Simulation summary

HSE run on BaCaHg2Al2 (space group P-3m1) finished: average volume per atom = 27 A^3/atom
r²SCAN run on VCrC (space group P3m1, #156) (remark: doubtful: the cells may be in different spin or electronic states, so their differences needn't come from the stated change) finished: lowest optical phonon frequency at Γ (imaginary shown as negative) = 249.1 cm-1
LDA run on 4H-ZnS, uniaxial strain ε = -2% along [11-20] finished: calculated lowest direct band-gap energy E_dir = 1.869 eV [experiment: unstrained ZnS (4H, P63mc): band gap 3.85 eV]
HSE run on Ca2CoO3 (space group P-3m1) finished: total magnetic moment per atom = 0.5 μB per atom
PET-OMat-S (machine-learned potential) run on BaPd (space group R-3m, #166) (remark: without LO-TO splitting) finished: highest phonon wavenumber at q = 0 (without LO–TO splitting) = 161 cm-1
r²SCAN run on W3Si4 (space group I4/mmm) finished: lowest optical phonon frequency at Γ (imaginary shown as negative) = 130.9 cm-1
GGA-PBEsol run on SrPdAg4 (space group F-43m) finished: E_f = -0.2 eV/atom
M05-2X run on RbGaPH (space group P6_3mc, #186) finished: calculated lowest direct band-gap energy E_dir = 4.880 eV
RPA@r²SCAN run on ScHf2N3 (space group Immm, #71) finished: E_f = -1.9 eV/atom
HSE run on SnPbSi2O8 (space group P2/m, #10) finished: calculated VBM–CBM gap = 2.6 eV
MACE-MPA-0 (machine-learned potential) run on YScO4 (space group Cm, #8), biaxial ε∥ = -1%, (010) plane finished: average volume per atom = 12 A^3/atom
r²SCAN run on MnAl (space group Pm-3m), -1.6% biaxial strain in the (110) plane finished: crystallographic density Dx = 4.996 g/cm^3, average nearest-neighbor distance = 2.588 Å, shortest bond length from Al to its first coordination sphere = 2.588 Å, d_max from Al to its first coordination shell = 2.623 Å, out-of-plane strain ε⊥ for the (110) orientation = 0.428 % [experiment: unstrained MnAl (τ (L1_0), P4/mmm): density 5.2 g/cm³]
GGA-PBEsol run on CuGaZn (space group P4/nmm) (remark: without LO-TO splitting) finished: highest phonon wavenumber at q = 0 (without LO–TO splitting) = 231 cm-1
r²SCAN run on GeSi2 (space group I41/amd), +2.4% biaxial strain in the (001) plane, other dimensions held finished: average nearest-neighbor distance = 2.411 Å, shortest bond length from Si to its first coordination sphere = 2.399 Å, d_max from Si to its first coordination shell = 2.436 Å
GGA-PBEsol run on ZrVW (space group Imma, #74) finished: bulk resistivity at room temperature = 29 micro-ohm cm
MACE-MPA-0 (machine-learned potential) run on Al5P2AsSb2 (space group R3m, #160), constrained to the Ga5P2AsSb2 lattice finished: lowest optical phonon frequency at Γ (imaginary shown as negative) = 44.97 cm-1
SevenNet-0 (machine-learned potential) run on CaB2S4 (space group Cccm, #66) finished: lowest optical phonon frequency at Γ (imaginary shown as negative) = 68.34 cm-1
HSE run on HfV2PtS8 (space group C2/m), on the lattice of HfSn2PtS8 finished: maximum atom-resolved spin moment = 1.120 Bohr magnetons
HSE run on SrAu2 (space group Fd-3m, #227), constrained to the SrPd2 lattice finished: near-Fermi-level density of states (DOS, window half-width ≈ 0.2 eV) = 0.538 states/eV per atom
TM run on PbAl2ZrO6 (space group P-3m1, #164) finished: average volume per atom = 12 A^3/atom
PET-OMat-S (machine-learned potential) run on CdCN2 (space group R-3m, #166) finished: orientation-averaged phonon thermal conductivity at 300 K = 4.663 W/m-K, κL perpendicular to c at 300 K = 4.056 W/m-K, c-axis component of the lattice thermal conductivity tensor at 300 K = 5.877 W/m-K, κl,avg (300 K, no isotope scattering) = 4.690 W/m-K
r²SCAN run on Pt, uniaxial strain ε = +1% along [111] finished: calculated VBM–CBM gap = 0.0 eV [experiment: unstrained Pt (Fm-3m): band gap 0 eV (a metal, no gap)]
MACE-MPA-0 (machine-learned potential) run on Y3BiO (space group Pm-3m, #221) finished: average volume per atom = 22 A^3/atom
MN15-L run on Ag4HF3 (space group Pm-3m, #221) finished: average electron effective mass = 0.49 mₑ
AM05 run on BaO4IBr (space group Aea2, #41) finished: hole eff. mass (directional harmonic avg.) = 1.492 mₑ
GGA-PBEsol run on Pt2CuAl (space group P4/mmm, #123) finished: bulk resistivity at room temperature = 11 micro-ohm cm
TM run on TiWS2Te2 (space group P3m1, #156) (remark: doubtful: it includes the strain energy of another functional's geometry) finished: E_f = -0.7 eV/atom
GGA-PBEsol run on KBeSb (space group P6_3/mmc, #194) finished: hole eff. mass (directional harmonic avg.) = 0.277 mₑ, Hill shear modulus = 24.60 GPa, Young's modulus (Voigt–Reuss–Hill average) = 59.21 GPa, elastic tensor component C11 = 100.8 GPa, elastic tensor component C12 = 25.29 GPa
GGA-PBEsol run on BeZn4Se3Te2 (space group Imm2, #44), uniaxial [010] strain of -1.5%, laterally clamped finished: static εr = 10
r²SCAN run on CdTe5 (space group P2/m) finished: near-Fermi-level density of states (DOS, window half-width ≈ 0.4 eV) = 0.413 states/eV per atom, Γ-point frequency of the computational cell's topmost phonon branch = 131.6 cm-1
r²SCAN run on BaCuBiTe3 (space group P21/m) finished: average electron effective mass = 0.24 mₑ
MVS run on Heusler TiFe2Sn (space group Fm-3m, #225) finished: near-Fermi-level density of states (DOS, window half-width ≈ 0.4 eV) = 0.477 states/eV per atom